{"compound": "Pt2Mo-type VNi2", "space_group": "Immm", "system": "(001) in-plane biaxial strain of -2.4%", "method": "MEAM (force field)", "remark": "doubtful: it relaxed to a cell whose proportions differ from the given one's by over 8%; without LO-TO splitting", "highest optical phonon frequency at Γ [cm^-1]": 371}
{"compound": "Ta3Mg", "space_group": "P4/mmm", "method": "PET-OMAD-S (machine-learned potential)", "formation enthalpy [eV per atom]": 0.23}
{"compound": "KNaZn2Sb2", "space_group": "P-3m1", "method": "PET-OMAD-S+D3(BJ) (machine-learned potential)", "formation enthalpy [eV per atom]": -0.30}
{"compound": "NiCu2Al", "space_group": "I4/mmm", "method": "SCAN+rVV10", "V/N [A^3/atom]": 11.4}
{"compound": "zinc indium selenide", "space_group": "P-42m", "system": "(001) in-plane biaxial strain of +1%", "method": "PET-OMat-S (machine-learned potential)", "V/N [A^3/atom]": 28.6, "experimental value": "unstrained ZnIn2Se4 (I-4): volume = 26.60 Å³/atom (diffraction)"}
{"compound": "CaCo2SiP", "space_group": "Fmm2", "method": "DFT-PBEsol", "V/N [A^3/atom]": 13.9}
{"compound": "Ag3Al", "space_group": "P-6m2", "method": "DFT (LDA)", "mean density of states in a window of roughly ±0.2 eV centred on E_F [states/eV per atom]": 0.207, "avg. Fermi velocity v_F [10⁵ m/s]": 10.53}
{"compound": "InAlSb2", "space_group": "Pmm2", "method": "DFT-r2SCAN", "softest optical mode frequency at q = 0 (negative if unstable) [cm^-1]": 35.35, "directionally averaged lattice thermal conductivity κ_L at 300 K [W/(m K)]": 12.46, "average κ_L at 300 K (isotopically pure) [W/(m K)]": 12.56}
{"compound": "NaMgAsO4", "space_group": "I-4", "method": "PET-OMat-S+D3(BJ) (machine-learned potential)", "softest optical mode frequency at q = 0 (negative if unstable) [cm^-1]": 146.2, "directionally averaged lattice thermal conductivity κ_L at 300 K [W/(m K)]": 4.390, "κ_lat ⊥ c at 300 K [W/(m K)]": 4.741, "κ_L along the c axis at 300 K [W/(m K)]": 3.689, "average κ_L at 300 K (isotopically pure) [W/(m K)]": 4.396}
{"compound": "Ba3SrAu2O4Br2", "space_group": "Cm", "system": "on the lattice of Ba3SrAu2O4I2", "method": "DD-r2SCANH+SOC", "theoretical smallest valence-to-conduction band gap at the same k-point [eV]": 4.671}
{"compound": "BaCdAl2Si", "space_group": "Imm2", "method": "WC", "mean density of states in a window of roughly ±0.2 eV centred on E_F [states/eV per atom]": 0.269}
{"compound": "RbAgZnO2", "space_group": "I4mm", "system": "with the lattice vectors of RbKZnO2", "method": "evGW0@r2SCAN", "theoretical smallest valence-to-conduction band gap at the same k-point [eV]": 1.679}
{"compound": "Ni2CuAl", "space_group": "I4/mmm", "method": "PET-OMat-S (machine-learned potential)", "single-crystal elastic constant C44 [GPa]": 117.5, "ν_VRH": 0.304, "longitudinal sound velocity v_l (polycrystalline) [km/s]": 5.983, "polycrystalline transverse sound velocity [km/s]": 3.174, "Debye temperature from elastic constants [K]": 467.4}
{"compound": "Mg3Y6Cu2Ni", "space_group": "Cmmm", "system": "+0.5% biaxial strain in the (010) plane", "method": "r2SCAN+rVV10", "mean density of states in a window of roughly ±0.4 eV centred on E_F [states/eV per atom]": 0.700, "strain energy E_s [meV per atom]": 0.281, "mean in-plane stress σ_∥ (positive = tensile) [GPa]": 0.397}
{"compound": "tungsten mononitride", "space_group": "Pm-3m", "system": "+2% (001) biaxial strain, out-of-plane dimension fixed", "method": "DFT-PBEsol", "ρλ along the c-axis [10⁻¹⁶ Ω m²]": 11.31, "strain energy E_s [meV per atom]": 26.23, "mean in-plane stress σ_∥ (positive = tensile) [GPa]": 17.44}
{"compound": "CuSn4", "space_group": "Ccce", "system": "-1% uniaxial strain along [010]", "method": "DFT-PBEsol", "first-shell Cu bond distance (max.) [angstrom]": 2.770, "strain averaged over the two transverse directions [%]": 0.264}
{"compound": "AlB3P2As2", "space_group": "Cmm2", "method": "PET-OMat-S (machine-learned potential)", "Debye temperature from elastic constants [K]": 629.9}
{"compound": "L21 VNi2Al", "method": "r2SCAN+SOC", "mean density of states in a window of roughly ±0.2 eV centred on E_F [states/eV per atom]": 0.821}
{"compound": "Li6YLuSb4", "space_group": "C2/m", "method": "DFT-r2SCAN", "ρ [g/cm^3]": 5.222, "mean distance to the closest neighbouring atom [angstrom]": 2.795, "unit-cell edge length a [angstrom]": 16.27, "length of lattice vector b [angstrom]": 4.518, "lattice parameter c [angstrom]": 7.819, "cell angle beta (conventional cell) [degrees]": 118.7}
{"compound": "La2CuZnSi2", "space_group": "P-6m2", "method": "DFT-r2SCAN", "unit-cell edge length a [angstrom]": 4.195, "lattice parameter c [angstrom]": 8.694, "ρ [g/cm^3]": 5.801, "mean distance to the closest neighbouring atom [angstrom]": 2.681}
{"compound": "In3Ga4P6As", "space_group": "R3m", "method": "DFT-HSE06", "theoretical smallest valence-to-conduction band gap at the same k-point [eV]": 1.529}
{"compound": "Au3Cu5", "space_group": "Cmmm", "system": "under an applied pressure of 12 GPa", "method": "PET-MAD-S 1.6 (machine-learned potential)", "V/N [A^3/atom]": 12.9}
{"compound": "NaIrS2", "space_group": "P3m1", "method": "PET-OMat-S (machine-learned potential)", "remark": "without LO-TO splitting", "highest optical phonon frequency at Γ [cm^-1]": 354}
{"compound": "K2Na2ThS4", "space_group": "C2/m", "method": "DFT-HSE06", "theoretical VBM–CBM gap [eV]": 3.56}